Computed values

Calculations on SrLaAsS (R3m) with r2SCAN+rVV10 yield an incompressibility of 59 GPa.

With r2SCAN+rVV10, we obtain for KInS₂ (P2₁2₁2₁) a magnetization M of 0.00 μB per atom.

Calculations on La₆MgAl₃AsSe₁₃ (P3) with HSE06 yield a calculated minimum direct energy gap of 2.54 eV and a calculated band gap including spin-orbit coupling of 2.31 eV.

Calculations on Rb2CaSe2 (Ibam) with r2SCAN+rVV10 yield an E_form of -1.62 eV atom⁻¹.

With r²SCAN, we obtain for HgAl₂S₃(0001) surface (P-3m1) a surface formation energy of 0.02 J m⁻².

Calculations on Li4Ca3Si2N6 (P-1) with r²SCAN yield a crystallographic density D_x of 2.88 g/cm3, a signed distance to the hull of all other phases (positive above) of 13 meV/atom and a cohesive energy of the solid of 4.52 eV atom⁻¹.

With OFR2, we obtain for NaNiSn (Pnma) an E_form of -0.14 eV atom⁻¹.

In experiments on NdZnAsO (P4/nmm), the optical gap is 1.9 eV (roughly, at an unstated temperature, by optical measurement). With HSE06, we obtain for NdZnAsO (R-3m) (remark: 4f levels left out) a calculated minimum direct energy gap of 1.76 eV and a calculated band gap including spin-orbit coupling of 1.49 eV.

With r2SCAN+rVV10, we obtain for CaMgAsI (P-3m1) a cell volume per atom of 29.2 Å³ per atom.

Calculations on Ti₃C₂O₂(0001) surface (R-3m) (slab: large) with the study of adsorption in BEEF-vdW (on RPBE's structures) yield a BEEF-vdW error estimate for E_ads(H) of 0.16 eV.

Calculations on Ru₂GaP(1 0 -1) surface (P2₁) with r2SCAN+rVV10 yield a surface formation energy of 2.07 J m⁻².

With PET-MAD, on structures that it relaxed and DFT didn't, we obtain for the (20-1) surface of monoclinic Y2O3 (C2/m) (remark: on (20−1), nearest to O and Y) a dissociative adsorption barrier of gas-phase H₂ (MLIP, on MLIP-relaxed structures) of 0.71 eV, a H₂ dissociation TS energy from a machine-learning potential on structures it optimized of 0.71 eV and a dissociative adsorption energy of H₂ with fragments on neighboring sites, relaxed and evaluated with a machine-learned potential of 0.50 eV.